First-principles data

Y3Mg3Ag2Zn in #189 by DFT-r2SCAN -> bulk modulus 61 GPa
Zr4C3 in #12 by DFT-r2SCAN -> bulk modulus 174 GPa
Ca3SbP in #63 by r2SCAN+rVV10 -> bulk modulus 44 GPa
AuCu3-type ScIn3 in Pm-3m by DFT-r2SCAN -> bulk modulus 65 GPa
CH10AlFN2O6P2 in #63 by r2SCAN+rVV10 -> bulk modulus 38 GPa
Ta5S8 in #194 by DFT-r2SCAN -> bulk modulus 104 GPa
indium sesquiselenide in #164 by r2SCAN+rVV10 -> bulk modulus 35 GPa; vs experimental value: In2Se3 (beta' (monoclinic, layered), C2/m): bulk modulus = 41.7 GPa (powder, synchrotron XRD in diamond anvil cell)
CaAg in #62 by DFT-r2SCAN -> bulk modulus 39 GPa
C6H7ClN2O2 in P-1 by r2SCAN+rVV10 -> bulk modulus 19 GPa
La3MgAl2 in #164 by DFT-r2SCAN -> bulk modulus 44 GPa
BaAg2HfF8 in #10 by DFT-r2SCAN -> bulk modulus 41 GPa
ScHfZr6 in #38 by DFT-r2SCAN -> bulk modulus 92 GPa
Sr3Y2Ge3O12 in #230 by DFT-r2SCAN -> bulk modulus 113 GPa
TiW2Si6 in C222 by DFT-r2SCAN -> bulk modulus 206 GPa
La4NSe2S in #10 by r2SCAN+rVV10 -> bulk modulus 86 GPa
Sr5CaAg2 in Immm by DFT-r2SCAN -> bulk modulus 18 GPa